With r2SCAN+rVV10 with HSE06 band edges, we obtain for the hexagonal MoTe$_2$(0001)/trigonal La$_2$O$_3$(0001) interface a valence band offset E$_v$(film) − E$_v$(substrate) of 1.41 eV and a conduction band offset E$_c$(film) − E$_c$(substrate) of -2.65 eV. With r2SCAN+rVV10, we obtain for bcc Na(110) on top of trigonal CaMg$_2$Sb$_2$(0001) a minimum distance across the interface d$_{min}$ of 3.16 angstrom and a potential step due to the interface dipole of 0.153 eV. With r2SCAN+rVV10, we obtain for tetragonal Zr$_2$Ni(211) on top of rock-salt MgO(100) a minimum distance across the interface d$_{min}$ of 2.26 angstrom and a potential step due to the interface dipole of 2.01 eV. With HSE06 + SOC, we obtain for the GaSb/In$_{0.375}$Ga$_{0.625}$As$_{0.25}$Sb$_{0.75}$ heterojunction on GaSb(001) a conduction band offset E$_c$(second layer) − E$_c$(first layer) of -0.354 eV, a valence band offset E$_v$(first layer) − E$_v$(second layer) of 0.0441 eV, a computed energy gap of the first layer of 0.589 eV and a computed energy gap of the second layer of 0.279 eV. Calculations on the rock-salt LiF(100)/cubic Si(100) interface with r2SCAN+rVV10 with HSE06 band edges yield a valence band offset E$_v$(film) − E$_v$(substrate) of -4.70 eV and a conduction band offset E$_c$(film) − E$_c$(substrate) of 6.03 eV. With r2SCAN+rVV10, we obtain for Pm-3m TiRu(100) on Fm-3m TbAs(100) an interfacial work of separation of 2.69 J m-2, a minimum distance across the interface d$_{min}$ of 2.48 angstrom and an interfacial contact potential of -0.0913 eV. Calculations on a fcc Ag(111) contact on hexagonal K$_3$Sb(0001) with r2SCAN+rVV10 with HSE06 band edges (remark: this method failed a lab check: a barrier's change between two metals on one substrate) yield an n-type Schottky barrier of 0.235 eV and a p-type Schottky barrier of 0.633 eV. Calculations on trigonal GaPO$_4$(10-10) on top of orthorhombic MgSiN$_2$(010) with r2SCAN+rVV10 yield an interfacial work of separation of 1.49 J m-2, a minimum distance across the interface d$_{min}$ of 1.68 angstrom and a potential step due to the interface dipole of 2.12 eV. Calculations on the orthorhombic PbZrO$_3$(100)/γ-AgI(110) interface with r2SCAN+rVV10 with HSE06 band edges yield a valence band offset E$_v$(film) − E$_v$(substrate) of -0.305 eV and a conduction band offset E$_c$(film) − E$_c$(substrate) of 0.952 eV. Calculations on trigonal NiTe$_2$(0001) on top of monoclinic YTaO$_4$(010) with r2SCAN+rVV10 yield a minimum distance across the interface d$_{min}$ of 3.05 angstrom and a potential step due to the interface dipole of -0.316 eV. Calculations on the ferroelectric orthorhombic HfO$_2$(110)/rhombohedral Al$_2$O$_3$(01-12) interface with r2SCAN+rVV10 with HSE06 band edges yield a valence band offset E$_v$(film) − E$_v$(substrate) of 0.288 eV and a conduction band offset E$_c$(film) − E$_c$(substrate) of -1.87 eV. With r2SCAN+rVV10 with HSE06 band edges, we obtain for the rhombohedral Al$_4$C$_3$(0001)/hexagonal MoSe$_2$(0001) interface, lattice match 2 a valence band offset E$_v$(film) − E$_v$(substrate) of 0.556 eV and a conduction band offset E$_c$(film) − E$_c$(substrate) of 1.30 eV. With r2SCAN+rVV10 with HSE06 band edges, we obtain for an AlB2-type ThNi$_2$(0001) contact on cubic Ge(111) (remark: this method failed a lab check: a barrier's change between two metals on one substrate) an n-type Schottky barrier of 0.384 eV and a p-type Schottky barrier of 0.287 eV. Calculations on rhombohedral KSmS$_2$(10-14) on top of PbFCl-type CaHBr(001) with r2SCAN+rVV10 yield an interfacial work of separation of 0.242 J m-2, a minimum distance across the interface d$_{min}$ of 3.34 angstrom and a potential step due to the interface dipole of 0.00446 eV. Calculations on a cubic TbHg(100) contact on cubic Cu$_3$TaSe$_4$(100) with r2SCAN+rVV10 with HSE06 band edges (remark: this method failed a lab check: a barrier's change between two metals on one substrate; 4f levels left out) yield an n-type Schottky barrier of 0.922 eV and a p-type Schottky barrier of 1.47 eV. With r2SCAN+rVV10, we obtain for β-YSF(0001) on top of hexagonal MoTe$_2$(0001) an interfacial work of separation of 0.260 J m-2, a minimum distance across the interface d$_{min}$ of 3.25 angstrom and a potential step due to the interface dipole of 0.711 eV. Calculations on tetragonal CdSnAs$_2$(101) on top of tetragonal SnO$_2$(110) with r2SCAN+rVV10 yield an interfacial work of separation of 0.683 J m-2, a minimum distance across the interface d$_{min}$ of 2.28 angstrom and a potential step due to the interface dipole of -1.04 eV. Calculations on hexagonal Pt$_2$Si$_3$(0001) on top of monoclinic MoO$_2$(10-1) with r2SCAN+rVV10 yield an interfacial work of separation of 2.27 J m-2, a minimum distance across the interface d$_{min}$ of 1.66 angstrom and an interfacial contact potential of -0.497 eV. Calculations on cubic AgBr(111) on top of trigonal Nd$_2$O$_2$S(0001) with r2SCAN+rVV10 yield an interfacial work of separation of 0.701 J m-2, a minimum distance across the interface d$_{min}$ of 2.23 angstrom and a potential step due to the interface dipole of 1.22 eV. With HSE06 with r2SCAN's spin-orbit shift, we obtain for the 2D heterostructure YOI/ZrNBr a computed energy gap of the bottom layer of 2.58 eV and a computed energy gap of the top layer of 4.44 eV. Calculations on D03 Fe$_3$Al(111) on top of rhombohedral NiBr$_2$(0001) with r2SCAN+rVV10 (remark: this method failed a lab check: work of separation) yield an interfacial work of separation of 0.816 J m-2. With r2SCAN, without spin-orbit coupling, over all directions, we obtain for MgHgSn$_2$P$_4$ in #82 a CBM effective mass of 0.10 m_0. Calculations on Pm-3m PrB6(111) on I41md TaAs(101) with r2SCAN+rVV10 yield an interfacial work of separation of 1.60 J m-2, a minimum distance across the interface d$_{min}$ of 2.03 angstrom and an interfacial contact potential of -0.762 eV. Calculations on cubic TiN(100) on top of orthorhombic ScAlN$_2$(100) [wurtzite (11-20)] with r2SCAN+rVV10 yield a minimum distance across the interface d$_{min}$ of 2.03 angstrom and a potential step due to the interface dipole of -1.38 eV. With r2SCAN+rVV10 with HSE06 band edges, we obtain for the cubic SrCl$_2$(111)/hexagonal WSe$_2$(0001) interface a valence band offset E$_v$(film) − E$_v$(substrate) of -2.86 eV and a conduction band offset E$_c$(film) − E$_c$(substrate) of 2.37 eV. Calculations on CsCu$_2$Sc$_3$Se$_6$ in #12 with r2SCAN yield a bulk modulus B$_0$ of 47 GPa. Calculations on Cmc21 Ca3Ti2O7(110) on Fd-3m MgAl2O4(111) with r2SCAN+rVV10 with HSE06 band edges yield a valence band offset E$_v$(film) − E$_v$(substrate) of -1.61 eV and a conduction band offset E$_c$(film) − E$_c$(substrate) of -4.85 eV. With r2SCAN+rVV10 with HSE06 band edges, we obtain for the cubic ZnSe(110)/TiSi2-type RuAl$_2$(111) interface, lattice match 3 a valence band offset E$_v$(film) − E$_v$(substrate) of -1.81 eV and a conduction band offset E$_c$(film) − E$_c$(substrate) of -0.0664 eV. Measurements on Ta3AlC2 (P63/mmc) find a volume of 13.32 Å³/atom (293 K, diffraction). Calculations on Ta3AlC2 in P63/mmc with r2SCAN yield an atomic volume of 13.2 Å³ per atom. With r2SCAN+rVV10, we obtain for B2 HoRh(110) on top of orthorhombic ZrGeTe$_4$(010) (remark: this method failed a lab check: work of separation) an interfacial work of separation of 1.37 J m-2. Calculations on the 1:2 ordered perovskite Ba$_3$MgNb$_2$O$_9$(0001)/orthorhombic Ta$_3$N$_5$(110) interface with r2SCAN+rVV10 with HSE06 band edges yield a valence band offset E$_v$(film) − E$_v$(substrate) of -1.71 eV and a conduction band offset E$_c$(film) − E$_c$(substrate) of 0.314 eV. With r2SCAN+rVV10, we obtain for monoclinic In$_2$Ge$_2$O$_7$(010) on top of monoclinic BiVO$_4$(11-1) an interfacial work of separation of 1.08 J m-2, a minimum distance across the interface d$_{min}$ of 2.09 angstrom and a potential step due to the interface dipole of 0.0753 eV.